cubic Hf3VN [Pm-3m] by r²SCAN+rVV10 -> volume 16.7 Å³ per atom
orthorhombic Ti4GeN2 [Cmcm] by PET-OMat-S (machine-learned potential) -> volume 12.5 Å³ per atom
cubic Ba2TiSnO6 [Fm-3m] by PBEsol -> volume 13.3 Å³ per atom
LaCO [C2/m] by r²SCAN -> volume 17.2 Å³ per atom
BaLaAlS4 [P21/m] by PET-MAD-S 1.6 (machine-learned potential) -> volume 26.2 Å³ per atom
TiAl2 [I41/amd], at 15 GPa by MACE-MPA-0 (machine-learned potential) -> volume 14.4 Å³ per atom; vs experiment: TiAl2 (Cmmm) at ambient pressure: volume 16.09 Å³/atom (diffraction)
orthorhombic Mn5Al6 [Immm] by r²SCAN -> volume 14.2 Å³ per atom
CBrN [Imm2] by r²SCAN+D3(BJ) -> volume 24.1 Å³ per atom
L12-ordered CoPt3, +0.75% uniaxial strain along [110] by BEEF-vdW -> volume 15.0 Å³ per atom; vs experiment: unstrained CoPt3 (Pm-3m): volume 14.06 Å³/atom (diffraction)
hexagonal Ni5Cu [P-6m2], -0.75% biaxial strain in the (0001) plane by SevenNet-l3i5 (machine-learned potential) -> volume 10.8 Å³ per atom
rhombohedral Zn3CrO6 [R3] by LDA+U -> volume 9.7 Å³ per atom
tetragonal SrAu2Zn2 [P4/nmm] by PET-OMAD-S (machine-learned potential) -> volume 20.7 Å³ per atom
MnP-type ZrTe [Pnma], at 1 GPa by MS-PBEl -> volume 24.1 Å³ per atom; vs experiment: ZrTe (Pnma) at ambient pressure: volume 24.20 Å³/atom (293 K, diffraction)
tetragonal Pb2CdBi2 [I4/mmm] by PET-OMAD-S (machine-learned potential) -> volume 35.1 Å³ per atom
hexagonal Y6FeAs2 [P-62m] by LDA -> volume 22.7 Å³ per atom
rhombohedral PbMgSSe [R-3m] by PBEsol -> volume 22.9 Å³ per atom
PtPd2Cu9 [P4/mmm] by EAM (force field) -> volume 12.4 Å³ per atom
monoclinic Ge (germanium) [C2/m] by BEEF-vdW -> volume 26.1 Å³ per atom; vs experiment: Ge (Fd-3m): volume 22.64 Å³/atom (298 K, diffraction)
monoclinic V4AgAuS8 [Cm] by SevenNet-0 (machine-learned potential) -> volume 19.4 Å³ per atom
monoclinic BaSr2Co3O6 [C2] by PBEsol -> volume 14.7 Å³ per atom
CoO [P42/mmc] by r²SCAN -> volume 9.4 Å³ per atom; vs experiment: CoO (Fm-3m): volume 9.65 Å³/atom (diffraction)
orthorhombic Ge2Si11C [Imm2] by r²SCAN -> volume 18.8 Å³ per atom
bcc tin [Im-3m] by r²SCAN -> volume 26.9 Å³ per atom; vs experiment: Sn (I41/amd): volume 27.06 Å³/atom (298 K, diffraction)
orthorhombic Pb2SnZr3O9 [Cmmm] by MACE-MPA-0 (machine-learned potential) -> volume 14.9 Å³ per atom
Ba4AgAu2Bi [R-3m] by PBEsol -> volume 32.9 Å³ per atom
monoclinic Pb4CdTe5 [C2/m], at 4.5 GPa by PBEsol -> volume 29.6 Å³ per atom
HgB2GeO6 [R-3] by MACE-MPA-0 (machine-learned potential) -> volume 10.5 Å³ per atom
hexagonal W2N3 (ditungsten trinitride) [P63/mmc], at 1.5 GPa by r²SCAN+D3(BJ) -> volume 10.9 Å³ per atom
trigonal LaLiCdAs2 [P3m1], +0.75% biaxial strain in the (0001) plane by r²SCAN -> volume 24.3 Å³ per atom
ScMnC2 [P4/nmm] by WC -> volume 10.1 Å³ per atom
Zr6FeCd5 [Immm] by SevenNet-l3i5 (machine-learned potential) -> volume 21.3 Å³ per atom
cubic Co3Ga [Pm-3m], -2% biaxial strain in the (001) plane by OFR2 -> volume 11.0 Å³ per atom